{"formula": "AgPdC4N4", "sg": "Cmcm, #63", "xc": "LDA", "electronic DOS in a window of about ±0.4 eV centered on the Fermi energy [states/eV per atom]": 0.273}
{"formula": "ordered AgIn0.5Ga0.5S2", "sg": "I-4, #82", "xc": "r2SCAN", "formation energy from the elements [eV atom⁻¹]": -0.62}
{"formula": "Mg2BaP2", "sg": "P-3m1, #164", "measured": "a = 4.367 Å (powder, Guinier X-ray diffraction)", "xc": "r2SCAN", "a-axis lattice constant [angstrom]": 4.362, "c-axis lattice parameter [angstrom]": 7.601, "volumetric mass density [g/cc]": 3.287, "⟨dNN⟩ [angstrom]": 2.752}
{"formula": "AlTi4", "sg": "I4/m, #87", "case": "in the unit cell of Zr4Al", "xc": "PBEsol+DMFT", "long-time d-shell moment in the paramagnet (maximum over sites) [μB]": 0.402, "maximum instantaneous local moment of a d shell [μB]": 1.723, "mass enhancement factor": 1.460}
{"formula": "SnCuGe", "sg": "F-43m", "xc": "r²SCAN+rVV10", "average volume per atom [Å3/atom]": 19.3}
{"formula": "Ga2InNaS4", "sg": "I4/m, #87", "xc": "HSE06", "average volume per atom [Å3/atom]": 24.1}
{"formula": "NiSi2", "sg": "Fm-3m", "case": "+1.2% biaxial strain in the (111) plane", "measured": "unstrained NiSi2 (Fm-3m): plasma energy = 4.6 eV (Drude fit to optical constants); unstrained NiSi2 (Fm-3m): plasma energy = 4.6 eV", "xc": "r2SCAN", "electronic DOS in a window of about ±0.2 eV centered on the Fermi energy [states/eV per atom]": 0.277, "Fermi velocity averaged over the Fermi surface [10⁵ m/s]": 6.614, "orientationally averaged unscreened plasma frequency [eV]": 5.434, "bare in-plane plasma frequency ωp,ab [eV]": 5.466, "Drude plasma energy ħω_p along the c axis [eV]": 5.368, "product of resistivity and electron mean free path, averaged over directions [10⁻¹⁶ Ω m²]": 13.67}
{"formula": "Rh2MgBaN2", "sg": "P4/mmm, #123", "case": "in the unit cell of CaMgRh2N2", "xc": "HSE12s", "wavenumber of the lowest-lying optical phonon at the Brillouin zone centre (negative if imaginary) [cm^-1]": -71.03}